First-principles data

rhombohedral FeCuO2
functional: RPBE
remark: in its own antiferromagnetic order
magnetization M: 0.00 μ_B/atom
experiment: saturation moment per atom 1.25 μB (delafossite, rhombohedral, powder, in a saturating field, 8 K, pulsed-field magnetization)

Heusler AlVMn2 (No. 225)
functional: r2SCAN+D4
magnetization M: 1.04 μ_B/atom
experiment: saturation moment per atom 0.455 μB (L2_1)

Cr2K3P3S12 (No. 14)
functional: PBEsol
remark: in its own antiferromagnetic order
magnetization M: 0.00 μ_B/atom

Mn3Si (Fm-3m)
functional: AM05
remark: in its own antiferromagnetic order
magnetization M: 0.00 μ_B/atom

calcite-type NiCO3
functional: rVV10
remark: in its own antiferromagnetic order
magnetization M: 0.00 μ_B/atom

tetragonal Mn2B (I4/mcm)
functional: AM05
magnetization M: 0.00 μ_B/atom

orthoferrite FeYbO3 (No. 62)
functional: PBE+D3
magnetization M: 0.73 μ_B/atom
experiment: saturation moment per atom 0.009 μB (orthoferrite, in a saturating field, weak ferromagnetic moment of canted antiferromagnet)

EuK2GeSe5 (No. 14)
functional: r2SCAN+D3
magnetization M: 0.78 μ_B/atom

rocksalt EuTe (No. 225)
functional: revPBE+D3
magnetization M: 3.50 μ_B/atom

Ni2TmB2C (No. 139)
functional: vdW-DF-cx
remark: 4f moments left out
magnetization M: 0.00 μ_B/atom

Mn2BaAs2 (No. 139)
functional: vdW-DF-cx
remark: in its own antiferromagnetic order
magnetization M: 0.00 μ_B/atom

filled skutterudite Os4LaSb12
functional: revTPSS
magnetization M: 0.00 μ_B/atom

T′-CuNd2O4 (No. 139)
functional: optB88-vdW
remark: 4f moments left out
magnetization M: 0.01 μ_B/atom

Sn2Mn (No. 140)
functional: HSE06+D3
remark: in its own antiferromagnetic order
magnetization M: 0.00 μ_B/atom

full-Heusler VRu2Ge
functional: HSEsol
remark: in its own antiferromagnetic order
magnetization M: 0.00 μ_B/atom

magnetite (Fe3O4) (No. 227)
functional: vdW-DF-cx
magnetization M: 0.57 μ_B/atom
experiment: saturation moment per atom 0.586 μB (approximate)

InGdBa2Te5 (No. 36)
functional: r2SCAN+rVV10
remark: in its own antiferromagnetic order
magnetization M: 0.00 μ_B/atom

Pb3Y5 (No. 193)
functional: SCAN
magnetization M: 0.00 μ_B/atom

A15 IrTi3 (No. 223)
functional: B3LYP
magnetization M: 0.38 μ_B/atom

K3Mo10O30 (C2/m)
functional: r2SCAN+rVV10
magnetization M: 0.00 μ_B/atom

Heusler Co2TiSn (Fm-3m)
functional: HSEsol
magnetization M: 0.50 μ_B/atom
experiment: saturation moment per atom 0.5 μB (low temperature compared to Tc, SQUID magnetometry)

CuAu-I-type PtMn
functional: SCAN
remark: in its own antiferromagnetic order
magnetization M: 0.00 μ_B/atom

NiBaF4 (No. 36)
functional: RPBE
remark: in its own antiferromagnetic order
magnetization M: 0.00 μ_B/atom

tetragonal CsO2
functional: revPBE+D3
magnetization M: 0.33 μ_B/atom

hexagonal Fe2P
functional: optB86b-vdW
magnetization M: 0.97 μ_B/atom
experiment: saturation moment per atom 0.98 μB (single crystal, 4.2 K, magnetization along the principal axes)

FePS3 (C2/m)
functional: r2SCANh
magnetization M: 0.80 μ_B/atom

FeLa4Sb2Se10 (No. 57)
functional: r2SCAN+D4
remark: in its own antiferromagnetic order
magnetization M: 0.00 μ_B/atom

kieserite-type FeSO4·H2O
functional: optB88-vdW
remark: in its own antiferromagnetic order
magnetization M: 0.00 μ_B/atom

rocksalt VN
functional: optB86b-vdW
magnetization M: 0.00 μ_B/atom

Fe4CaSb12 skutterudite
functional: HSEsol
remark: in its own antiferromagnetic order
magnetization M: 0.00 μ_B/atom

Yb2CdS4 (Fd-3m)
functional: RPBE
remark: in its own antiferromagnetic order
magnetization M: 0.00 μ_B/atom

cubic double perovskite TaYbBa2O6
functional: BLYP
magnetization M: 0.10 μ_B/atom